Calculated properties

## HfZrN2 [P4/mmm], -1% uniaxial strain along [110]
GGA-PBE results
cell length a: 3.216 Å
cell parameter along the c axis: 4.572 Å
density ρ: 10.45 g/cm³
average nearest-neighbour interatomic distance: 2.261 Å
shortest N–neighbor distance in the first coordination shell: 2.261 Å
largest N–ligand distance in the first coordination shell: 2.288 Å

## MoNb₂W [Pmm2, no. 25], P = 4 GPa
GGA-PBE results
cell length a: 3.209 Å
b-axis length: 4.541 Å
cell parameter along the c axis: 9.114 Å
density ρ: 11.64 g/cm³
average nearest-neighbour interatomic distance: 2.760 Å
shortest W–neighbor distance in the first coordination shell: 2.770 Å

## CuAlF4 [Cmmm], at 1 GPa
PBE+D3(BJ) results
cell length a: 6.824 Å
b-axis length: 7.302 Å
cell parameter along the c axis: 2.855 Å
density ρ: 3.887 g/cm³
average nearest-neighbour interatomic distance: 1.872 Å
shortest Cu–neighbor distance in the first coordination shell: 2.172 Å

## antiperovskite OSnSr₃ [Pm3̄m, no. 221]
GGA-PBEsol results
cell length a: 5.092 Å
density ρ: 5.001 g/cm³
average nearest-neighbour interatomic distance: 2.757 Å
experiment: a = 5.139 Å (cubic antiperovskite, single crystal, literature diffraction value), density = 4.78 g/cm³ (perovskite type)

## CoI₄K₂ [P2₁/m, no. 11], (001)-plane biaxial strain: -0.8%
GGA-PBEsol results
cell length a: 7.474 Å
b-axis length: 7.849 Å
cell parameter along the c axis: 9.775 Å
density ρ: 3.949 g/cm³
average nearest-neighbour interatomic distance: 2.812 Å
shortest Co–neighbor distance in the first coordination shell: 2.533 Å

## CeCu2Ge2 [I4/mmm]
GGA-PBEsol results
cell length a: 4.103 Å
cell parameter along the c axis: 10.00 Å
density ρ: 8.133 g/cm³
average nearest-neighbour interatomic distance: 2.562 Å
experiment: a = 4.143, c = 10.156 Å (1.5 K, neutron powder diffraction)

## BrClLi₆O₂ [P4/mmm, no. 123]
GGA-PBE results
cell length a: 3.936 Å
cell parameter along the c axis: 7.876 Å
density ρ: 2.572 g/cm³
average nearest-neighbour interatomic distance: 2.120 Å

## Al₂FeLa₃O₉ [P4/mmm, no. 123]
GGA-PBEsol results
cell length a: 3.773 Å
cell parameter along the c axis: 11.39 Å
density ρ: 6.870 g/cm³
average nearest-neighbour interatomic distance: 2.041 Å

## KNaZn2F6 [Fm-3m], at 12 GPa
GGA-PBE results
cell length a: 7.848 Å
density ρ: 4.217 g/cm³
average nearest-neighbour interatomic distance: 2.124 Å
shortest K–neighbor distance in the first coordination shell: 2.775 Å
largest K–ligand distance in the first coordination shell: 2.775 Å
volumetric change: -11.60 %

## AlGa₅N₆ [P31m, no. 157], (0001)-plane biaxial strain: -0.75%
GGA-PBE results
cell length a: 5.505 Å
cell parameter along the c axis: 5.228 Å
density ρ: 5.563 g/cm³
average nearest-neighbour interatomic distance: 1.932 Å
shortest N–neighbor distance in the first coordination shell: 1.896 Å
largest N–ligand distance in the first coordination shell: 1.975 Å

## TaVO5 [Pm], at 15 GPa
GGA-PBE results
cell length a: 3.681 Å
b-axis length: 3.524 Å
cell parameter along the c axis: 6.012 Å
density ρ: 6.642 g/cm³
average nearest-neighbour interatomic distance: 1.817 Å
shortest V–neighbor distance in the first coordination shell: 1.684 Å

## CsRbFe4As4 [Cmmm]
GGA-PBE results
cell length a: 5.310 Å
b-axis length: 15.27 Å
cell parameter along the c axis: 5.310 Å
density ρ: 5.720 g/cm³
average nearest-neighbour interatomic distance: 2.592 Å
shortest Cs–neighbor distance in the first coordination shell: 3.588 Å